CaYRh2 (space group Cmmm) by r²SCAN -> electronic density of states near the Fermi level (within about 0.4 eV) 0.390 states/eV per atom
PbB2SnO6 (space group R-3), uniaxially strained by +1% along [0001] by HSE06+BSE -> lowest direct exciton binding energy 0.659 eV, first bright exciton energy EX 4.852 eV, refractive index at 589 nm including excitonic effects 2.073
wurtz-stannite Ag2CdSiS4, (010) plane strained biaxially by +0.8% by HSE -> calculated direct band gap 2.190 eV, E_strain 0.704 meV/atom, average in-plane stress (σxx + σyy)/2 (tensile > 0) 0.630 GPa; vs expt.: unstrained Ag2CdSiS4 (Pmn21): band gap = 2.56 eV (powder, diffuse reflectance)
K2CaMgAs2 (space group P-4m2) by r²SCAN -> lowest q = 0 optical phonon frequency ν_opt (minus sign if imaginary) 77.02 cm^-1, mean high-frequency relative permittivity 5.647, static refractive index n(0) averaged over directions 2.376
CdZn3S4 (space group P-4m2), in the CdZn3Se4 lattice by Stillinger-Weber (force field) (remark: without LO-TO splitting) -> top zone-centre optical mode 405 cm^-1
Ta3Nb5AlGaGe2 (space group P1) by r²SCAN -> density ρ 10.19 g/cc, mean nearest-neighbour (NN) spacing 2.652 angstrom, lattice constant a 5.174 angstrom, b-axis lattice constant 6.274 angstrom, c-axis lattice parameter 6.274 angstrom, Ta–neighbour distance averaged over the 15 closest atoms 3.074 angstrom
LiGeNO (space group R3m) by GGA-PBEsol (remark: without LO-TO splitting) -> top zone-centre optical mode 779 cm^-1
Cd2Sn2AsBiSb2 (space group C2) by DFT-LDA -> mean atomic volume 32 A^3/atom